At the PBEsol level, ordered Hf0.25Zr0.75Se2 [P1, triclinic] shows an atomic volume of 22.6 Å³ per atom.
According to PBE+D3(BJ), SSe6Sn4Te [Pm, monoclinic] has an atomic volume of 26.1 Å³ per atom.
According to MACE-MPA-0 (machine-learned potential), CoFe2Ni2 [R-3m, rhombohedral] (biaxially strained by -1.5% in the (0001) plane) has an atomic volume of 11.2 Å³ per atom.
At the rev-vdW-DF2 level, ordered Ti0.5Zr0.5Te2 [P2/m, monoclinic] (uniaxial strain ε = -1.2% along [010]) shows an atomic volume of 28.0 Å³ per atom.
At the SevenNet-0 (machine-learned potential) level, HfO6Pb2Zr [I4/m, tetragonal] shows an atomic volume of 14.4 Å³ per atom.
According to rVV10, S8Sn3Zr [P-3m1, trigonal] has an atomic volume of 23.5 Å³ per atom.
According to r2SCAN, BiFeO3 [R3c] (remark: not the ground state; doubtful) has an atomic volume of 12.7 Å³ per atom. Experimentally, it has a volume of 12.40 Å³/atom (10 K, diffraction).
According to r2SCAN, CuZr3 [Pm-3m, cubic] (uniaxial strain ε = -0.5% along [111]) has an atomic volume of 19.9 Å³ per atom.
At the PBE level, Cd2MgO4Sn [C2/m, monoclinic] (12 GPa) shows an atomic volume of 12.3 Å³ per atom.
At the r2SCAN level, HfLaNaO6Sn [I-4, tetragonal] shows an atomic volume of 13.0 Å³ per atom.
According to PBE, beta-N4Sn3 (biaxially strained by -1% in the (11-20) plane) has an atomic volume of 17.0 Å³ per atom.
According to MACE-MPA-0 (machine-learned potential), Sb2GaP2As [P3m1] has an atomic volume of 29.9 Å³ per atom.
At the EAM (force field) level, Co8Mo3Ti [P-4m2, tetragonal] (biaxially strained by +1% in the (001) plane) shows an atomic volume of 13.2 Å³ per atom.
According to MACE-MPA-0+D3(BJ) (machine-learned potential), ScInAl2O6 [R3] has an atomic volume of 10.1 Å³ per atom.
At the PBEsol level, ZnNi2O4 [Fd-3m] shows an atomic volume of 9.7 Å³ per atom.
According to PBE, Ge7Si4Sn3 [R3m, rhombohedral] has an atomic volume of 25.2 Å³ per atom.